DFT results

compound; space group; functional; r2SCAN electron-phonon coupling strength; measured
CaLaBi; I4/mmm; linear response in r2SCAN; 0.26; -
ThSi2; P6/mmm; linear response in r2SCAN; 0.43; -
Ca3Hg2; P4/mbm; linear response in r2SCAN; 0.35; -
Tl2AcSr; Amm2, No. 38; linear response in r2SCAN; 0.53; -
AcAgSn; P63/mmc; linear response in r2SCAN; 0.11; -
Au2Ba3; P4/mbm, No. 127; linear response in r2SCAN; 0.32; -
Bi3Ac4Po; Pm-3m, No. 221; linear response in r2SCAN; 0.19; -
rocksalt tin arsenide; Fm-3m, No. 225; linear response in r2SCAN; 0.55; electron–phonon coupling constant = 0.62 (by McMillan's formula, from transport and heat capacity measurements)
SrNiN; P42/mmc; linear response in r2SCAN; 0.07; -
Au2Sc; I4/mmm, No. 139; linear response in r2SCAN; 0.18; -